How well do first-principles methods describe ZrSiTe (P4/nmm)?

Density
- calculated, DFT (PBE): 5.86 g/cm³
- calculated, r²SCAN+rVV10: 6.12 g/cm³
- calculated, optB88-vdW: 6.03 g/cm³
- calculated, DFT (PBEsol): 6.57 g/cm³
- calculated, HSE06+D3: 6.94 g/cm³
- calculated, optB86b-vdW: 6.34 g/cm³
- calculated, DFT-LDA: 6.74 g/cm³
- calculated, r²SCAN+D3(BJ): 6.118 g/cm³
- calculated, PBE+D3(BJ): 6.652 g/cm³
- calculated, r²SCAN+D4: 6.05 g/cm³
- calculated, rev-vdW-DF2: 6.28 g/cm³
- calculated, r2SCAN meta-GGA: 5.87 g/cm³
- lab: 6.309 g/cm³ (tetragonal, X-ray density from lattice parameters)

Bulk modulus
- calculated, MACE-MPA-0+D3(BJ) (machine-learned potential): 106.5 GPa
- calculated, DFT-LDA: 81 GPa
- calculated, r²SCAN+rVV10: 52.4 GPa
- calculated, DFT (PBE): 37.25 GPa
- calculated, r²SCAN+D4: 49 GPa
- calculated, r2SCAN meta-GGA: 40 GPa
- calculated, optB88-vdW: 50.19 GPa
- calculated, PBE+D3(BJ): 78.38 GPa
- calculated, DFT (PBEsol): 74.05 GPa
- calculated, MACE-MPA-0 (machine-learned potential): 39.4 GPa
- lab: 40.9 GPa (single crystal, high-pressure single-crystal X-ray diffraction)

Lattice constant c
- calculated, PBE+D3(BJ): 8.998 Å
- calculated, DFT (PBE): 10.09 Å
- calculated, DFT (PBEsol): 9.124 Å
- calculated, r²SCAN+D3(BJ): 9.985 Å
- lab: 9.56 Å (PbFCl type, X-ray diffraction)
- lab: 9.499 Å (tetragonal)

Lattice constant a
- calculated, r²SCAN+D3(BJ): 3.664 Å
- calculated, PBE+D3(BJ): 3.692 Å
- calculated, DFT (PBE): 3.691 Å
- calculated, DFT (PBEsol): 3.698 Å
- lab: 3.69 Å (tetragonal, single crystal)
- lab: 3.697 Å (tetragonal)

Volume
- calculated, optB86b-vdW: 21.56 Å³/atom
- calculated, PET-OMAD-S (machine-learned potential): 20.85 Å³/atom
- calculated, DFT (PBEsol): 20.79 Å³/atom
- calculated, r²SCAN+rVV10: 22.33 Å³/atom
- calculated, r²SCAN+D3(BJ): 22.34 Å³/atom
- calculated, rVV10: 23.19 Å³/atom
- calculated, r2SCAN meta-GGA: 23.28 Å³/atom
- calculated, PBE+D3(BJ): 20.55 Å³/atom
- calculated, r²SCAN+D4: 22.6 Å³/atom
- calculated, DFT (PBE): 23.11 Å³/atom
- calculated, HSE06+D3: 19.69 Å³/atom
- calculated, DFT-LDA: 20.45 Å³/atom
- calculated, MACE-MPA-0 (machine-learned potential): 23.84 Å³/atom
- calculated, rev-vdW-DF2: 21.77 Å³/atom
- lab: 21.66 Å³/atom (295 K, diffraction)
- lab: 21.58 Å³/atom (diffraction)